First-principles data

(11-20)-oriented BaSrZnAl surface [R3m], 6.7 Å thick film by HSE12 (remark: doubtful: it includes the strain energy of another functional's geometry) => surface energy 0.57 J/m²
Sr2Pb [Pnma] by DFT (r2SCAN) => lattice constant a 8.520 Å, lattice constant b 5.430 Å, lattice constant c 10.15 Å, density 5.411 g/cm³, mean distance to the nearest neighbour 3.401 Å, shortest distance between two atoms 3.352 Å [measured: a = 8.445, b = 5.391, c = 10.139 Å (diffraction, on the paper's own axes)]
Y₆AsSb₅ [C2/m] by DFT (r2SCAN) => lattice constant a 7.532 Å, lattice constant b 13.03 Å, lattice constant c 7.528 Å, density 5.801 g/cm³, mean distance to the nearest neighbour 3.021 Å, β of the conventional cell 109.5 °
K2PdNiH6 [P-3m1] by DFT (r2SCAN) => lattice constant a 5.607 Å, lattice constant c 4.981 Å
CuAgZnSiS₂Te₂ [C2] by DFT (r2SCAN) => volume 23.5 Å³ per atom
MgW₂O₆ [Pmn2₁], calcium-for-magnesium substitution, 1 out of 4 by DFT-PBEsol => substitution energy -1.77 eV
Hf₃Zr₂SSe₉ [P3m1], neutral hafnium-on-zirconium antisite defect (site 2 of 2), supercell of 45 atoms by DD-r²SCANH => calculated widest gap near the Fermi level 1.138 eV, calculated gap between filled and empty levels 1.138 eV
(111)-oriented YbTl₃ surface [Pm-3m], 10.9 Å thick film by DFT-PBEsol (remark: doubtful) => density of states within about 0.2 eV of the Fermi level 0.695 states/eV per atom
CrAsS4 [C2/m] by optB88-vdW (remark: doubtful: it includes the strain energy of another functional's geometry) => energy of formation -0.43 eV per atom
AgRhF5 [C2/c], neutral F vacancy (site 3 of 3), 28-atom cell, from the pure elements by SevenNet-0 (machine-learned potential) => defect formation energy 2.36 eV
La₂Ni₃PtSi₂Ge₂ [I2₁2₁2₁] by hybrid DFT (HSE06) => density of states within about 0.4 eV of the Fermi level 0.429 states/eV per atom, energy of mixing from La2Ni3PtGe4 and La2Ni3PtSi4 in the P-4m2 structure 2.686 meV/atom
(110)-oriented Ta₂Se₃ surface [P2₁/m], 8.9 Å thick film by DFT (LDA) => electron affinity 3.82 eV
SeS (selenium monosulfide) [P2₁2₁2₁], arsenic-for-sulfur substitution (site 2 of 2), 1 out of 16 by r²SCAN+D3(BJ)-ATM => net spin moment of the cell 1 μB, largest spin moment on one atom 0.268 μB
Cu₅AlP [P4/mmm], neutral hydrogen interstitial defect, 28-atom supercell, referenced to the pure elements by DFT-PBEsol => defect formation energy 0.32 eV
geikielite (magnesium titanium trioxide) [R-3], tungsten-for-titanium substitution, 1 out of 8 by DFT (r2SCAN) => lattice constant a 5.065 Å, lattice constant c 13.93 Å, mean distance from the doped site to its 6 nearest neighbours 2.009 Å, change in volume per atom 0.790 %
(11-20)-oriented Rh₂Co₃Ni surface [P3m1], 3.9 Å thick film by PBEsol+SOC => net moment 1.28 μB per atom
Ga₄SnSb₂Te [I-42m], iodine-for-tellurium substitution, 1 out of 4 by DFT-PBEsol (remark: doubtful) => substitution energy 0.58 eV
PtNi₂Cu₃ [P-6m2] by DFT (r2SCAN) => volume 12.0 Å³ per atom
(100)-oriented BaIrRhB₂ surface [I-4m2], 5.8 Å thick film by DFT (LDA) => density of states within about 0.2 eV of the Fermi level 0.496 states/eV per atom
wolframite-type scandium orthotantalate [P2/c] by MS2 (remark: doubtful: it includes the strain energy of another functional's geometry) => energy of formation -3.35 eV per atom
Ta₂Pt₄Ni₃, (001)-oriented film, ~8 Å thick, indexed on the ordered crystal's axes, outermost Ni replaced by Pd by hybrid DFT (HSE06) => density of states within about 0.2 eV of the Fermi level 0.576 states/eV per atom
TiTaWRu [P4mm], neutral titanium vacancy, supercell of 32 atoms by r²SCAN+SOC => density of states within about 0.4 eV of the Fermi level 0.632 states/eV per atom
(010)-oriented LaCo₂Ga₅ surface [Immm], 10.2 Å thick film by BEEF-vdW (remark: doubtful: it includes the strain energy of another functional's geometry) => surface energy 1.20 J/m²
Sr₈SnPbO₁₂ [R-3] by MN15 => calculated band gap 5.22 eV
SrMgZnGa2 [I-4m2] by vdW-DF3-opt1 => density of states within about 0.2 eV of the Fermi level 0.406 states/eV per atom
BaCdOSe [P6₃mc], aluminum-for-cadmium substitution, 1 out of 8 by DFT-PBEsol => substitution energy -0.86 eV
(100)-oriented Sc₅PSe₄ surface [I4/m], 12.8 Å thick film by PET-OMAD-S (machine-learned potential) => surface energy 0.96 J/m²
K₂LiRhH₆ [Fm-3m] by DFT (r2SCAN) => bulk modulus 34 GPa
Sc₂MnAgC [P4/mmm], neutral silver vacancy, supercell of 30 atoms by PBEsol+DMFT (remark: not the ground state) => largest lasting moment of a d shell in the paramagnet 2.770 μB, largest instantaneous moment of a d shell 3.121 μB
IrNi2 [I4/mmm], Pt substituting for Ir, 5.88% Pt by DFT-PBEsol => lattice constant a 2.617 Å, lattice constant c 10.27 Å, mean distance from the doped site to its 12 nearest neighbours 2.590 Å, change in volume per atom 0.102 %
Fr₄TlBr₅ [I4] by DFT-PBEsol (remark: doubtful) => hole mass (harmonic mean over directions) 2.788 m_e
Cu₂BrCl₃ [Pm] by rev-vdW-DF2 => density of states within about 0.4 eV of the Fermi level 0.562 states/eV per atom, spin polarisation near the Fermi level -7.64 %, largest spin moment on one atom 0.448 μB